At the r2SCAN shifted to the HSE06 gap + spin-orbit coupling level, RbK4I5 (I4/mmm) shows a static refractive index n(0) of 1.72, a high-frequency relative permittivity of 2.95, a refractive index at 589 nm of 1.76, a birefringence Δn at long wavelengths of 0.000, an optical anisotropy Δn (589 nm) of 0.000 and a Vd of 26.
According to r2SCAN, Fe7Al2 (P-3m1) has an Al atomic magnetic moment μ(Al) of -0.12 μ_B.
At the r2SCAN level, MgAg3 (I4/mmm) shows a cell volume per atom of 17.4 A^3/atom. In experiments on MgAg3 (Pm-3m), the volume is 17.34 Å³/atom (diffraction).
At the r2SCAN level, PdGeRuO6 (P4_2nm) shows an electron effective mass of 3.00 mₑ.
According to r2SCAN+rVV10, C9H8N4O2S (P-1) has a cell volume per atom of 9.8 A^3/atom. Experimentally, C9H8N4O2S (P-1) has a volume of 10.30 Å³/atom (120 K, diffraction).
According to r2SCAN, chalcopyrite zinc germanium arsenide (I-42d) has a rigidity modulus of 44.0 GPa, an elastic modulus of 109 GPa, a Poisson's ratio of 0.24, a calculated density of 5.30 g/cm³, a bulk modulus under hydrostatic loading of 69.8 GPa and an elastic anisotropy (universal index) of 0.50. Experimentally, it has a density of 5.32 g/cm³ (chalcopyrite).
According to r2SCAN, LuNiGe2 (Immm) has a Lu-5d N(EF) per eV per Lu atom of 0.43, a Lu-4f N(EF) per eV per Lu atom of 0.002, a Ni-3d N(EF) per eV per Ni atom of 0.34, a Ge-4s N(EF) per eV per Ge atom of 0.034 and a Ge-4p N(EF) per eV per Ge atom of 0.21.
According to r2SCAN, Co4B3 (Pnma) has an E_form of -0.17 eV/atom.